Simulation summary

[DFT-PBEsol] Al5In3N8 in P3m1, no. 156, +1.5% [1-100]/[0001] shear strain: CBM effective mass = 0.19 m₀
[DFT-PBE] AlGaIn2As4 in Pm, no. 6, (100)-plane biaxial strain: +1.5%: strain energy = 4.176 meV atom⁻¹, mean in-plane normal stress in the tension-positive convention = 1.748 GPa
[DFT (LDA)] GdO in R3m, no. 160: maximum local spin moment = 6.786 Bohr magnetons
[optB88-vdW] AuPd2 in Cmcm, no. 63, under 4 GPa: DOS near E_F (about ±0.2 eV) = 1.220 states/eV per atom
[DFT-r2SCAN] ZnP3 in R-3m, no. 166: theoretical density = 3.814 g/cm3, average nearest-neighbor distance = 2.262 Å, a-axis length = 7.111 Å, cell length c = 9.442 Å, mean bond length between the Zn site and its 6 nearest neighbours = 2.623 Å
[DFT (LDA)] wurtzite BP in P6_3mc, no. 186: E_form = -0.47 eV atom⁻¹ [experiment: BP (F-43m): formation enthalpy = -115 kJ/mol (give or take 0.024, from β-rhombohedral boron and white phosphorus, at 298 K, by fluorine combustion calorimetry)]
[DFT-PBE] MoS3, sheet: average nearest-neighbor distance = 2.194 Å, thickness between the outermost atoms = 7.018 Å, a-axis length = 4.434 Å, mean distance between the S site and its first-shell neighbors = 2.272 Å
[DFT-PBE] alpha-Ca, under 2 GPa: DOS near E_F (about ±0.2 eV) = 1.197 states/eV per atom
[PW91] AlAgCoSb in Pmn2_1, no. 31: calculated energy band gap = 0.00 eV
[DFT-r2SCAN] Li3Pb in Fm-3m: lowest zone-centre optic mode frequency (negative when imaginary) = 193.9 cm-1
[DFT-PBE] Sr2AlSbO6 in Fm-3m: directional harmonic mean hole mass ⟨1/m_h*⟩⁻¹ = 0.960 m₀
[DFT-PBEsol] GeSnS2Se2, nanosheet (remark: without LO-TO splitting): highest Γ-point phonon frequency = 347 cm-1